First-principles data

formula	space group	system	method	remark	result	observed
Mo1 Nb1 Re1 S6	Cm	two-dimensional structure, thickness of 3 layers	PBE0	doubtful	electron affinity 4.18 eV	-
Sc2TiSiO7	Cm	(010) surface, 13.0 Å film	PBEsol	-	electron affinity 2.50 eV	-
Hg1 S1 Se1 Zn1(11-20)	P3m1	film thickness 8.1 Å	r2SCAN	-	valence band maximum below the vacuum level 6.09 eV	-
chalcopyrite magnesium silicon diphosphide	-	neutral vacant phosphorus site, supercell size: 32 atoms, reference: pure elements	PBE	-	E_form 2.96 eV	-
In3Al3PAs5	Pmm2	neutral As vacancy (site 5 of 5), 24-atom cell, from the pure elements	PBE	-	E_form 3.60 eV	-
zinc-blende gallium monoarsenide	F-43m	-	WC	-	cell volume per atom 23.0 Å^3/atom	volume 22.59 Å³/atom (diffraction)
MgScIn5HfO12	C2	-	PBE	-	CBM effective mass 0.32 m_e	-
Pd1 Pt1 Si2	Pmn21	-	PET-MAD-S 1.6 (machine-learned potential)	without LO-TO splitting	top zone-centre optical mode 389 cm^-1	-
LiF	Fm-3m	Cl substituting for F, 1 in 27	PBE	-	substitutional energy 3.44 eV	-
SnSiO4	I-4	(100) surface, 13.1 Å film	HSEsol	-	electron affinity 5.14 eV	-
S2 Se1 Ti3	Cm	-	PBEsol	-	lattice parameter a 8.625 Å; length of lattice vector b 3.270 Å; c lattice constant 6.526 Å	-
Ag3 Cu2 In1	P-6m2	-	r2SCAN	-	DOS within ~0.4 eV of EF 0.275 states/eV per atom	-
C11b Ti2Pd(100)	-	film thickness 7.7 Å	PBEsol	-	DOS within ~0.2 eV of EF 1.277 states/eV per atom	-
Fe	Fm-3m	(111) surface, 9.8 Å film	PBEsol	doubtful	mean NN distance 2.376 Å; separation of the film's two opposite outermost atomic planes 7.810 Å; shortest interatomic distance 2.368 Å	-
N3 Nb1 Ti2(001)	I4/mmm	film thickness 12.8 Å	PBEsol	-	surface energy γ 1.63 J/m^2	-
Ag10 P1 S8 Sb1	Cm	-	PBEsol	doubtful	hole conductivity effective mass (directional harmonic mean) 1.086 m_e	-